Compound & Symmetry & Case & Theory & Remark & Elastic Debye temperature θ$_{D}$ [K] & expt. \\
\hline
ZrNi2Cu & P4/mmm & - & PBEsol & - & 389.6 & - \\
NiCo$_{2}$Au$_{3}$O$_{6}$ & C2/m, No. 12 & - & SevenNet-l3i5 (machine-learned potential) & not the ground state & 290.8 & - \\
CsNaZn2P2 & P-3m1 & - & PBEsol & - & 302.1 & - \\
α-cadmium sulfate & - & at 8 GPa & PBEsol & - & 386.9 & - \\
CuLa$_{2}$Ba & P4mm, No. 99 & - & HSE06 & - & 145.8 & - \\
Au$_{2}$AgPd$_{6}$Mg$_{3}$ & C2/m, No. 12 & - & EAM (force field) & - & 229.4 & - \\
RhZnTlI$_{6}$ & P312, No. 149 & - & PBEsol & - & 119.6 & - \\
BeNaAs & P4/nmm, No. 129 & - & PBEsol & - & 391.4 & - \\
Pt$_{2}$Ru & P$\bar{3}$m1, No. 164 & - & PBEsol & - & 349.8 & - \\
CuIrSiS4 & Imma & - & PBEsol & - & 430.6 & - \\
GaAs & P6$_{3}$/mmc, No. 194 & - & PET-OMAD-S (machine-learned potential) & - & 170.8 & GaAs (F-43m): Debye temperature = 345 K (calorimetric, low-temperature T^3 limit of the heat capacity) \\
Zr$_{2}$HfMg$_{3}$N$_{6}$ & C2/m, No. 12 & - & MACE-MPA-0 (machine-learned potential) & - & 621.1 & - \\